When BiTeI [P3m1] (on the r2SCAN+rVV10 structure) is calculated with G₀W₀@PBE, the theoretical minimum direct band gap is 1.75 eV. In the lab, BiTeI (P-3m1) shows a band gap of 0.38 eV.
When PbVO5SeF [No. 61] is calculated with hybrid DFT (HSE06), the theoretical minimum direct band gap is 4.29 eV.
When cubic BAs (r2SCAN-optimized structure) is calculated with DD-r²SCANH with spin-orbit coupling, the theoretical minimum direct band gap is 3.81 eV. In experiments on BAs (F-43m), the smallest direct gap is 4.12 eV (298 K, ellipsometry).
We ran vdW-DF-cx on CsCuS6 [P-1] and found that its theoretical minimum direct band gap is 0.97 eV. Experimentally, CsCuS6 (P-1) has a band gap of 2.2 eV.
We ran B3LYP on BaPdI4O12 [No. 1] and found that its theoretical minimum direct band gap is 4.12 eV. Experimentally, BaPdI4O12 (P1) has a band gap of 1.97 eV (UV-vis diffuse reflectance).
When GaSb is calculated with HSE06, corrected for spin-orbit coupling, the theoretical minimum direct band gap is 0.50 eV. In experiments on GaSb (F-43m), the band gap is 0.68 eV (zinc-blende, direct).
We ran hybrid DFT (HSE06) on marcasite-type OsSb2 (r2SCAN-optimized structure) and found that its theoretical minimum direct band gap is 1.44 eV.
When Ba5(BO3)3F [Pnma] is calculated with HSEsol, the theoretical minimum direct band gap is 5.65 eV. Experiment gives it an optical gap of 5.42 eV (orthorhombic, Sr5(BO3)3F type, single crystal, 80 K, optical absorption).
When Li3BO3 [No. 14] is calculated with HSEsol, the theoretical minimum direct band gap is 7.26 eV.
We ran PBE0 on olivine-type Mg2GeSe4 and found that its theoretical minimum direct band gap is 3.30 eV. Experiment gives it a band gap of 2.02 eV (orthorhombic, single crystal).
We ran G₀W₀@HSE06 on SrNa2GeS4 [No. 161] (r2SCAN-optimized structure) and found that its theoretical minimum direct band gap is 4.85 eV. Measurements on it find a band gap of 3.8 eV (powder, optical absorption edge).
We ran HSE06+D3 on perovskite ScSmO3 (remark: 4f levels left out) and found that its theoretical minimum direct band gap is 6.31 eV. As measured, ScSmO3 (Pnma) has a band gap of 5.55 eV (film, ellipsometry).
When La2Ti2O7 [P21] is calculated with r²SCAN0, the theoretical minimum direct band gap is 5.64 eV. Experiment gives La2Ti2O7 (P21) an optical gap of 4.0 eV.
When rock-salt BaSe (based on the r²SCAN-rVV10 crystal structure) is calculated with PBEsol-1/2, the theoretical minimum direct band gap is 3.78 eV. In the lab, BaSe (Fm-3m) shows a smallest direct gap of 3.66 eV (NaCl type, single crystal, 2 K, direct gap at X point).
We ran HSE06+D3 on AlCaLiF6 [No. 163] and found that its theoretical minimum direct band gap is 10.35 eV. In the lab, it shows a band gap of 12.65 eV (Li2ZrF6 type).
We ran HSEsol on Ir2S3 [No. 60] and found that its theoretical minimum direct band gap is 1.83 eV.
When CTGS (TaGa3Ca3Si2O14) is calculated with DFT-LDA, the theoretical minimum direct band gap is 4.25 eV.
When Cd3Cs2Te4 [No. 72] is calculated with HSEsol, the theoretical minimum direct band gap is 2.40 eV. In experiments on it, the band gap is 2.45 eV (single crystal, direct, undoped).
We ran MS2 on Sr2Si5N8 [No. 31] and found that its theoretical minimum direct band gap is 3.47 eV. In experiments on Sr2Si5N8 (Pmn21), the optical gap is 4.4 eV (approximate, reflection spectrum).
We ran r²SCANh on α-Li2IrO3 [C2/m] and found that its theoretical minimum direct band gap is 1.37 eV. Experimentally, Li2IrO3 (C2/m) has a band gap of 0.34 eV (optical conductivity onset).
We ran HSE06+D3 on CuBa2TeO6 [No. 12] and found that its theoretical minimum direct band gap is 3.55 eV.
We ran revPBE on monoclinic Li2ZrO3 [C2/c] and found that its theoretical minimum direct band gap is 3.97 eV. In the lab, Li2ZrO3 (C2/c) shows a smallest direct gap of 5.5 eV (powder, UV-vis diffuse reflectance).
When olivine Cd2GeO4 is calculated with HSE06+D3, the theoretical minimum direct band gap is 2.90 eV.
When fluorite-type BaF2 is calculated with r²SCAN+D3, the theoretical minimum direct band gap is 7.56 eV. In experiments on it, the smallest direct gap is 11.0 eV (fluorite, single crystal, Γ15-Γ1 interband transition, above exciton peak, reflection spectra).
We ran r²SCAN+rVV10 on HgBa2S5 [No. 62] and found that its theoretical minimum direct band gap is 1.90 eV.
We ran LAK on BaAg2SnS4 [I222] (on the r2SCAN structure) and found that its theoretical minimum direct band gap is 1.57 eV.
When α-V2O5 [Pmmn] is calculated with MS2, the theoretical minimum direct band gap is 2.43 eV. Experiment gives it a smallest direct gap of 2.3 eV (powder, diffuse reflectance).
We ran vdW-DF-cx on ZnWO4 [P2/c] and found that its theoretical minimum direct band gap is 2.88 eV.
We ran hybrid DFT (HSE06) on orpiment (As2S3) [No. 14] (based on the r²SCAN-rVV10 crystal structure) (remark: it relaxed far from the starting structure) and found that its theoretical minimum direct band gap is 2.94 eV. Experimentally, As2S3 (phase not stated) has a smallest direct gap of 2.8 eV (single crystal, absorption).
When monoclinic Ga2O3 is calculated with PBE0, the theoretical minimum direct band gap is 4.90 eV. Experiment gives Ga2O3 (C2/m) a smallest direct gap of 4.9 eV (β, ARPES).
We ran r²SCAN0 on Al4BaSe7 [No. 7] (based on the r²SCAN-rVV10 crystal structure) and found that its theoretical minimum direct band gap is 4.32 eV.
We ran RPBE on Tl4CdI6 [P4/mnc] (remark: it relaxed far from the starting structure) and found that its theoretical minimum direct band gap is 2.59 eV. In experiments on it, the band gap is 2.8 eV (direct).